Calculated properties

With DFT-PBEsol, we obtain for Zn substituting for Fe in L12 Ni3Fe (Pm-3m) (25% Zn) a cell parameter a of 3.492 Å, a mean dopant-site bond length (CN = 12) of 2.490 Å and a lattice volume change on a per-atom basis of 0.463 %.

Calculations on Mg4GeSiO8 (P3m1) with DFT-PBEsol yield a cell parameter a of 5.968 Å and a unit cell dimension c of 4.871 Å.

Calculations on fcc silver with DFT-PBEsol yield a cell parameter a of 4.055 Å, a volumetric mass density of 10.75 g/cm^3, a mean nearest-neighbour (NN) spacing of 2.867 Å and a mean bond length at the Ag site for 12-fold coordination of 2.867 Å. Experiment gives it a = 4.08 Å and a density of 10.5 g/cm³ (cubic close-packed).

With DFT-PBEsol, we obtain for cubic Cu4 O1 S1 (No. 215) a cell parameter a of 4.529 Å, a volumetric mass density of 5.402 g/cm^3, a mean nearest-neighbour (NN) spacing of 1.875 Å and a shortest interatomic contact of 1.833 Å.

With DFT-PBE, we obtain for tetragonal perovskite lead titanate a cell parameter a of 3.842 Å, a unit cell dimension c of 4.760 Å, a volumetric mass density of 7.162 g/cm^3, a mean nearest-neighbour (NN) spacing of 1.993 Å and a mean bond length at the Pb site for 4-fold coordination of 2.488 Å. In experiments on it, a = 3.898, c = 4.151 Å (macedonite) and the density is 7.9 g/cm³ (single crystal).

Calculations on Hg substituting for Ga (site 2 of 8) in Ga4Se3S (P3m1) (4.17% Hg) with r2SCAN+D3(BJ) yield a cell parameter a of 3.731 Å, a unit cell dimension c of 31.46 Å, a mean dopant-site bond length (CN = 4) of 2.613 Å and a lattice volume change on a per-atom basis of -0.090 %.

With DFT-r2SCAN, we obtain for a substitutional antimony impurity at the tin site in cubic Ge4 Si3 Sn1 (No. 215) (1 out of 4) a cell parameter a of 5.684 Å, a mean dopant-site bond length (CN = 4) of 2.619 Å and a lattice volume change on a per-atom basis of -0.138 %.

With rVV10, we obtain for a substitutional gallium impurity at the germanium site (site 2 of 2) in trigonal Ge2 Sb1 Sc1 Te5 (No. 156) (1 out of 8) a cell parameter a of 4.278 Å, a unit cell dimension c of 17.34 Å, a mean dopant-site bond length (CN = 6) of 3.080 Å and a lattice volume change on a per-atom basis of 0.010 %.

With DFT (LDA), we obtain for a substitutional carbon impurity at the nitrogen site (site 2 of 2) in orthorhombic magnesium germanium nitride (No. 33) (6.25% C-doped) a cell parameter a of 5.453 Å, a b-axis lattice constant of 6.590 Å, a unit cell dimension c of 5.177 Å, a mean dopant-site bond length (CN = 4) of 2.023 Å and a lattice volume change on a per-atom basis of 1.077 %.

With DFT-PBEsol, we obtain for a substitutional selenium impurity at the chlorine site (next to 4 Cs and 2 Rb) in tetragonal Cl2 Cs1 Rb1 (No. 123) (1 out of 16) a cell parameter a of 4.770 Å, a unit cell dimension c of 6.756 Å, a mean dopant-site bond length (CN = 6) of 3.445 Å and a lattice volume change on a per-atom basis of 0.803 %.

With DFT-r2SCAN, we obtain for double perovskite Ba₂ScNbO₆ (No. 225) a cell parameter a of 8.245 Å. In the lab, Ba2ScNbO6 (Fm-3m) shows a = 8.234 Å (X-ray powder diffraction).

With DFT-PBE, we obtain for MnP-type PdGe (Pnma) a cell parameter a of 5.876 Å, a b-axis lattice constant of 3.558 Å and a unit cell dimension c of 6.347 Å. Experiment gives PdGe (Pnma) a = 5.782, b = 3.481, c = 6.259 Å (diffraction, on the paper's own axes).

With DFT-PBEsol, we obtain for a substitutional lanthanum impurity at the yttrium site (10-fold site) in hexagonal As2 S3 Y4 (No. 187) (1 out of 12) a cell parameter a of 8.217 Å, a unit cell dimension c of 3.853 Å, a mean dopant-site bond length (CN = 2) of 2.735 Å and a lattice volume change on a per-atom basis of 1.292 %.

With PBE+D3(BJ), we obtain for I substituting for S in WS2 (P63/mmc) (1 in 16) a cell parameter a of 3.164 Å, a unit cell dimension c of 12.44 Å, a mean dopant-site bond length (CN = 3) of 2.799 Å and a lattice volume change on a per-atom basis of 3.307 %.

Calculations on As substituting for Se (site 3 of 3) in MoWSSe3 (P3m1) (1 in 12) with PBE+D3(BJ) yield a cell parameter a of 3.249 Å, a unit cell dimension c of 12.42 Å, a mean dopant-site bond length (CN = 3) of 2.519 Å and a lattice volume change on a per-atom basis of -0.952 %.

With DFT-PBE, we obtain for delafossite AgAlO2 (R-3m) a cell parameter a of 2.923 Å, a unit cell dimension c of 18.55 Å, a volumetric mass density of 6.056 g/cm^3, a mean nearest-neighbour (NN) spacing of 1.989 Å and a shortest interatomic contact of 1.944 Å. Measurements on it find a = 2.89, c = 18.27 Å.